Simulation summary

HSE run on LaCu₄Ga [F-43m], Zn incorporated on the Cu sublattice, 1/16 substitution finished: theoretical widest gap near the Fermi level = 0.302 eV, theoretical gap between filled and empty levels = 0.000 eV
r2SCAN+D3(BJ) run on WVS₃Se [Imm2], neutral W vacancy, simulation box of 24 atoms finished: density of states within about 0.4 eV of the Fermi level = 0.240 states/eV per atom, spin polarisation near the Fermi level = -14.95 %, net spin moment of the cell = 3.989 μB, largest spin moment on one atom = 1.024 μB
r²SCAN run on CoAg₃Ti₂Al₂ [C222] finished: volume = 15.5 Å³ per atom
HISS run on CaTlTeI [R3m] finished: theoretical band gap = 2.74 eV
DFT-LDA run on Y6PdPtAg4 [I4/mmm] finished: density of states within about 0.4 eV of the Fermi level = 0.753 states/eV per atom
rVV10 run on Bi₂Sb₂SeTe₅ [C2/m], Mn incorporated on the Bi sublattice, 1/6 substitution finished: net spin moment of the cell = 4 μB, largest spin moment on one atom = 3.934 μB
GGA-PBEsol run on InGeGaTe₃ [P3m1], neutral Te vacancy (next to 3 Ga and 3 Ge), simulation box of 24 atoms finished: mean outward shift of the defect site's first shell of neighbours = -0.021 Å, largest shift of a host atom = 0.184 Å
r²SCAN run on CdHg₂Zn₂Se₅ [R3m] finished: formation energy = -0.56 eV per atom
GGA-PBEsol run on Hf3CrCo8 [R3m], neutral Hf vacancy (next to 12 Co, 3 Cr and 1 Hf), 36-atom cell, from the pure elements finished: formation energy = 4.21 eV
GGA-PBEsol run on Pd3Cu, (0001) film, about 9 Å thick, with Mn for the outermost Cu finished: magnetic moment = 0.65 μB per atom
HSE run on Cd₃Zn₂SeTe₄(100) surface [I-4m2], 8.8 Å thick film finished: theoretical smallest direct gap = 2.102 eV
HSE run on K₂TlSbCl₆ [R3], Bi incorporated on the Sb sublattice, 1/4 substitution finished: theoretical widest gap near the Fermi level = 3.281 eV, theoretical gap between filled and empty levels = 3.281 eV
GGA-PBEsol run on RbKFe₂Se₄ [C2], Sb incorporated on the Se sublattice (5-fold site), 1/16 substitution (remark: doubtful) finished: net spin moment of the cell = 0.087 μB, largest spin moment on one atom = 2.717 μB
r²SCAN run on Ni2GeSi [Pmc21], (010) surface, 16.9 Å film finished: density of states within about 0.2 eV of the Fermi level = 0.407 states/eV per atom
GGA-PBEsol run on YZrGe(100) surface [P4/nmm], 4.1 Å thick film finished: surface energy = 1.53 J/m²
DSH run on wurtzite CdS [P6₃mc] finished: theoretical widest gap near the Fermi level = 2.783 eV, theoretical gap between filled and empty levels = 2.783 eV; vs expt.: band gap = 2.42 eV (hexagonal)
PBEsol+DMFT run on VTe₂ [R3m], ultrathin sheet, 1-layer-thick film finished: largest lasting moment of a d shell in the paramagnet = 0.839 μB, largest instantaneous moment of a d shell = 2.012 μB, mass enhancement of the quasiparticles = 1.918
sX-LDA run on monoclinic HfO₂(100) surface, 15.1 Å thick film finished: ionization energy = 8.60 eV
HSE run on ordered W₀.₅Mo₀.₅Al [P4mm], neutral Mo vacancy, simulation box of 32 atoms finished: density of states within about 0.4 eV of the Fermi level = 0.355 states/eV per atom
r²SCAN run on FeAsSe [P21/c], (110) surface, 11.8 Å film (remark: doubtful) finished: magnetic moment = 0.33 μB per atom
PET-OMAD-S (machine-learned potential) run on WAlO₄ [P2₁/c] finished: volume = 10.1 Å³ per atom; vs expt.: WAlO4 (C2/m): volume = 9.78 Å³/atom (diffraction)
HSE run on VCr₈(100) surface [I4/mmm], 8.5 Å thick film (remark: doubtful: a missing or small moment may come from starting with too little spin, or none) finished: work function = 4.11 eV
GGA-PBEsol run on Ta₂IrAl₃(10-10) surface [P6₃/mmc], 13.3 Å thick film finished: surface energy = 2.08 J/m²
HSE run on ZrMo2O8 [C2/c] finished: volume = 13.1 Å³ per atom; vs expt.: volume = 13.00 Å³/atom (diffraction)
HSE run on Fe₂Al(0001) surface [P-3m1], 7.6 Å thick film finished: magnetic moment = 1.81 μB per atom
r²SCAN run on HfZrBi(110) surface [I4mm], 13.2 Å thick film finished: surface energy = 1.25 J/m²
r²SCAN run on TiIrCo₆ [P4/mmm], neutral Co on the Ir site, 32 atoms per supercell, pure elements as reference (remark: doubtful) finished: formation energy = -0.27 eV
SevenNet-l3i5 (machine-learned potential) run on LiSr₂AgO₄ [P4/mmm], neutral Sr vacancy, 32 atoms per supercell, pure elements as reference finished: formation energy = 7.15 eV
PBEsol+DMFT run on Co₃Ga₂ [P4/mmm] finished: theoretical band gap = 0.00 eV
HSE run on MgYAuAg [F-43m], (110) surface, 9.7 Å film (remark: doubtful: it includes the strain energy of another functional's geometry) finished: surface energy = 1.00 J/m²
HSE run on FrK₂Ag₂AuBi₂ [C2/m] finished: shear modulus (Hill average) = 9.48 GPa, Young's modulus (Hill average) = 23.89 GPa, energy of mixing from FrK2Au3Bi2 and FrK2Ag3Bi2 in the R-3m structure = -5.351 meV/atom, Poisson's ratio (Hill average) = 0.260, longitudinal speed of sound in a polycrystal = 2.094 km/s, transverse speed of sound in a polycrystal = 1.192 km/s
r2SCAN+SOC run on SrCaPt6Ga4 [P6/mmm] (remark: doubtful) finished: density of states within about 0.4 eV of the Fermi level = 0.246 states/eV per atom